Computed values

wurtzite indium mononitride [No. 186]
functional: DFT-PBE
remark: doubtful
isotropic shear modulus μ (Hill approximation): 50.90 GPa
VRH-averaged elastic modulus E: 134.0 GPa
c11: 196.3 GPa
c12: 95.57 GPa
c13: 76.55 GPa
c33: 206.0 GPa
measured: C12 = 104 GPa (298 K); InN (P63mc): C11 = 225 GPa (film, grazing-incidence inelastic x-ray scattering), C13 = 108 GPa (film, grazing-incidence inelastic x-ray scattering), C33 = 265 GPa (film, grazing-incidence inelastic x-ray scattering)

K₄Se₃S₃ [No. 1]
functional: PET-MAD-S 1.6 (machine-learned potential)
isotropic shear modulus μ (Hill approximation): 8.73 GPa
VRH-averaged elastic modulus E: 22.34 GPa
maximum zone-centre phonon frequency ω_max of the modelled cell: 452.8 cm-1
alloy formation enthalpy from the Cmc21 parent compounds K₂S₃ and K₂Se₃: 24.61 meV/atom
Poisson's ratio (Hill): 0.279
longitudinal sound speed in the polycrystalline material: 3.225 km/s

Al₃BP₄ [No. 215]
functional: SevenNet-l3i5 (machine-learned potential)
isotropic shear modulus μ (Hill approximation): 48.23 GPa
VRH-averaged elastic modulus E: 126.0 GPa
alloy formation enthalpy from the F-43m parent compounds BP and AlP: 83.63 meV/atom
Poisson's ratio (Hill): 0.306
Vickers hardness (empirical model): 7.282 GPa
longitudinal sound speed in the polycrystalline material: 8.268 km/s

Na₂Li₄CdCl₈ [No. 139]
functional: SevenNet-0+D3(BJ) (machine-learned potential)
isotropic shear modulus μ (Hill approximation): 16.53 GPa
VRH-averaged elastic modulus E: 41.80 GPa
maximum zone-centre phonon frequency ω_max of the modelled cell: 296.5 cm-1
Poisson's ratio (Hill): 0.264
longitudinal sound speed in the polycrystalline material: 4.404 km/s
polycrystalline transverse sound velocity: 2.494 km/s

L10 CuNi
functional: EAM (force field)
isotropic shear modulus μ (Hill approximation): 65.17 GPa
VRH-averaged elastic modulus E: 171.5 GPa
mixing enthalpy (reference states: Cu and Ni, both in space group Fm-3m): 22.15 meV/atom
Poisson's ratio (Hill): 0.316
longitudinal sound speed in the polycrystalline material: 5.249 km/s
polycrystalline transverse sound velocity: 2.724 km/s
measured: Cu0.5Ni0.5 (alloy, Fm-3m): Young's modulus = 200 GPa (film, homogeneous annealed foil, (111) texture, in-plane, microtensile test)

Ca₂TeSe [No. 123]
functional: DFT-PBE
isotropic shear modulus μ (Hill approximation): 27.16 GPa
VRH-averaged elastic modulus E: 66.92 GPa
Poisson's ratio (Hill): 0.232
longitudinal sound speed in the polycrystalline material: 4.405 km/s
polycrystalline transverse sound velocity: 2.603 km/s
Debye temperature from elastic constants: 277.3 K

Mg5Zn2O7 [R-3m]
functional: MACE-MPA-0 (machine-learned potential)
isotropic shear modulus μ (Hill approximation): 87.88 GPa
VRH-averaged elastic modulus E: 221.7 GPa
c11: 295.9 GPa
c12: 91.01 GPa
c13: 77.03 GPa
c33: 312.9 GPa

B2 nickel monoaluminide
functional: PET-OMat-S (machine-learned potential)
isotropic shear modulus μ (Hill approximation): 73.48 GPa
VRH-averaged elastic modulus E: 190.8 GPa
c11: 204.5 GPa
c12: 134.2 GPa
c44: 119.8 GPa
Poisson's ratio (Hill): 0.298
measured: shear modulus = 71.5 GPa (polycrystal, 295 K), Young's modulus = 206 GPa (B2), C11 = 212 GPa, C12 = 143.2 GPa (B2), C44 = 116.8 GPa (single crystal), Poisson's ratio = 0.313 (polycrystal, 295 K)